DFT results

Within r2SCAN, CoPt3Si8 [Cmmm] (remark: doubtful: it includes the strain energy of another functional's geometry) is found to have a formation energy from the elements of -0.44 eV/atom.
In5AlN3Sb3 [Pm, No. 6] was studied in PBE, where its cell volume per atom equals 24.8 Å³ per atom.
A nanosheet of SnO (-1% biaxial strain in its plane) was studied in SevenNet-l3i5 (machine-learned potential), where its wavenumber of the lowest-lying optical phonon at the Brillouin zone centre (negative if imaginary) equals 93.81 cm-1.
NaCdSb [Pnma, No. 62] (-0.8% biaxial strain in the (001) plane) was studied in MACE-MPA-0 (machine-learned potential), where its cell volume per atom equals 27.2 Å³ per atom.
monoclinic WP2 (-1% biaxial strain in the (100) plane) was studied in PBEsol, where its calculated band gap equals 0.00 eV. Experimentally, unstrained WP2 (Cmc21) has a band gap of 0 eV (a metal, no gap).
RuCo7 [Amm2] (+2% uniaxial strain along [010]) was studied in SevenNet-l3i5 (machine-learned potential), where its cell volume per atom equals 11.5 Å³ per atom.
Within PET-OMat-S (machine-learned potential), TaTi2NiSi4 [Pm, No. 6] is found to have a cell volume per atom of 14.3 Å³ per atom.
LuIn3 [Pm-3m, No. 221] (on the lattice of LaIn3) was studied in PBEsol (remark: doubtful), where its density of states N(E) averaged over approximately EF ± 0.2 eV equals 0.404 states/eV per atom and its Fermi velocity averaged over the Fermi surface equals 8.063 10⁵ m/s.
Within RPBE, PbHgSe2 [P-4m2] is found to have a calculated minimum direct band gap of 0.871 eV.
A nanosheet of HfVS4 was studied in r2SCAN+rVV10, where its density of states N(E) averaged over approximately EF ± 0.2 eV equals 0.286 states/eV per atom, its near-EF spin polarization equals 91.96 % and its max. atomic spin moment ms equals 1.247 μB.
As [Cmce, No. 64] (at 1 GPa) was studied in PBE+D3(BJ), where its longest center-to-vertex distance in the As coordination polyhedron equals 2.509 Å and its volumetric change equals -2.642 %.
Within SevenNet-0 (machine-learned potential), InLiO [P4/mmm, No. 123] (remark: without LO-TO splitting) is found to have an ω_max(Γ) of 323 cm-1.
Within r2SCAN, LiBiTiSnO6 [R3] (+2.25% uniaxial strain along [11-20], other dimensions held) (remark: doubtful) is found to have a conduction-band effective mass of 3.62 m0.
ordered W0.75Mo0.25S2 [P-6m2, No. 187] was studied in GFN1-xTB (tight binding), where its conduction-band effective mass equals 0.89 m0.
Within PBE, Ni3Ag3Sn2 [Pmm2, No. 25] is found to have a density of states N(E) averaged over approximately EF ± 0.2 eV of 0.643 states/eV per atom.
Within HSE06@PBE, PbHfS3 [Pnma, No. 62] (-1.5% uniaxial strain along [010], other dimensions held) is found to have a calculated minimum direct band gap of 2.321 eV.